Simulation summary

DFT-r2SCAN run on Ga2Zr3 [P4/mbm] finished: average volume per atom = 20 Å³ per atom; vs experiment: volume 19.94 Å³/atom (diffraction)
DFT-r2SCAN run on V2MnO3 [C2/m] finished: average volume per atom = 10 Å³ per atom
DFT-r2SCAN run on Nb4SrC4 [I4/m] finished: average volume per atom = 14 Å³ per atom
DFT-r2SCAN run on Pr4Ru3Rh12Hg9B8 [P6/mmm] finished: average volume per atom = 17 Å³ per atom